{"formula": "ZrHfInC", "sg": "P-6m2", "case": "in the ZrTiInC lattice", "xc": "LAK", "calculated electronic band gap [eV]": 0.00}
{"formula": "ordered Hf0.75Ti0.25S2", "case": "2D form, -2% equibiaxial in-plane strain", "xc": "r²SCAN", "calculated smallest valence-to-conduction band gap at the same k-point [eV]": 0.789}
{"formula": "MgZn4S3Se2", "sg": "R3m", "case": "ε_biax = -1.6% in the (0001) plane", "xc": "PET-MAD-S 1.6+D3(BJ) (machine-learned potential)", "strain energy E_s [meV per atom]": 4.629, "⟨σ_∥⟩ (tension positive) [GPa]": -2.235}
{"formula": "V4P2O", "sg": "P-6m2", "case": "10 GPa", "xc": "PBEsol", "V/N [A^3/atom]": 12.1}
{"formula": "ordered GeS0.5Se0.5", "case": "2D form, +2.4% equibiaxial in-plane strain", "xc": "PBE", "remark": "doubtful", "conduction-band effective mass [m_e]": 0.23}
{"formula": "MgAg3", "sg": "Pm-3m", "case": "in the MgPd3 lattice", "xc": "PBE", "calculated electronic band gap [eV]": 0.00}
{"formula": "ZnAl2O4 spinel", "case": "ε_biax = -2.4% in the (001) plane", "xc": "HSE06@PBE", "calculated electronic band gap [eV]": 6.17}
{"formula": "Cu3Mn", "sg": "Pmmm", "xc": "PBEsol", "remark": "not the ground state", "density of states within about 0.2 eV of the Fermi energy [states/eV per atom]": 0.561, "avg. Fermi velocity v_F [10⁵ m/s]": 4.620, "electron spin polarization in an energy window around E_F [%]": -47.83, "maximum site-projected spin moment [Bohr magnetons]": 3.228}
{"formula": "Tm3Ni6Al2", "sg": "Im-3m", "xc": "PBE", "remark": "4f levels left out", "calculated k-mesh bandgap (can be wider than the actual bandgap, values under 0.1 eV given as 0) [eV]": 0.00}
{"formula": "SnSSe", "sg": "P63mc", "case": "-0.8% biaxial strain in the (0001) plane", "lab value": "SnSSe (alloy, P-3m1): band gap 1.59 eV (nanostructure, diffuse reflectance)", "xc": "GW (G0W0@PBE)", "remark": "doubtful: the step to a band edge, which was taken from another method's bands, may not hold here", "calculated electronic band gap [eV]": 1.11}
{"formula": "CaNiBO4", "sg": "Ccc2", "xc": "PBE+U", "V/N [A^3/atom]": 13.7}
{"formula": "ordered Cd0.5Hg0.5S", "sg": "P-4m2", "xc": "PBE", "V/N [A^3/atom]": 26.7}
{"formula": "Al3PAsSb", "sg": "P3m1", "case": "at 8 GPa", "xc": "PBE", "remark": "doubtful: the gap is so narrow that the bands may be inverted", "conduction-band effective mass [m_e]": 0.32}
{"formula": "MgZrSb2", "sg": "R-3m", "xc": "rSCAN", "density of states within about 0.2 eV of the Fermi energy [states/eV per atom]": 0.291, "avg. Fermi velocity v_F [10⁵ m/s]": 5.947}
{"formula": "TiSn3S8", "sg": "Pm", "xc": "LDA", "remark": "doubtful: it includes the strain energy of another functional's geometry", "formation enthalpy [eV atom⁻¹]": -0.70}
{"formula": "Sc2AlInN4", "sg": "Cm", "xc": "B3LYP", "calculated electronic band gap [eV]": 2.91}
{"formula": "ZrSSe", "case": "2D form", "xc": "PBE", "E_vac − E_VBM [eV]": 5.71}
{"formula": "CaMgH4", "sg": "P21/m", "case": "-2.25% biaxial (010) strain at constant perpendicular cell length", "xc": "LDA", "remark": "doubtful: it relaxed to a cell whose proportions differ from the given one's by over 8%", "calculated smallest valence-to-conduction band gap at the same k-point [eV]": 2.788}
{"formula": "Ga6InN7", "sg": "R-3m", "case": "at 6 GPa", "xc": "PBEsol", "unit-cell edge length a [angstrom]": 3.003, "c-axis length [angstrom]": 51.66, "ρ [g/cm^3]": 7.792, "mean nearest-neighbour (NN) spacing [angstrom]": 2.114, "avg. NN distance at the Ga site (6 neighbors) [angstrom]": 2.107}
{"formula": "PbSe", "case": "2D form, +1% in-plane uniaxial strain perpendicular to the shortest lattice vector", "xc": "PBEsol", "conduction-band effective mass [m_e]": 0.12}
{"formula": "HfTa2C2Si", "sg": "P-3m1", "xc": "r²SCAN", "remark": "doubtful: it includes the strain energy of another functional's geometry", "formation enthalpy [eV atom⁻¹]": -0.65}
{"formula": "ordered In0.5Al0.5Sb", "sg": "P-4m2", "case": "-2.25% biaxial (001) strain at constant perpendicular cell length", "xc": "PET-MAD-S 1.6 (machine-learned potential)", "strain energy E_s [meV per atom]": 10.89, "⟨σ_∥⟩ (tension positive) [GPa]": -2.527}
{"formula": "ordered W0.5Mo0.5N", "sg": "Pmm2", "case": "[100] axis strained uniaxially by -2%", "xc": "PBEsol", "avg. Fermi velocity v_F [10⁵ m/s]": 5.555}
{"formula": "In6N5P", "sg": "P3m1", "xc": "PBE+D3", "density of states within about 0.4 eV of the Fermi energy [states/eV per atom]": 0.072}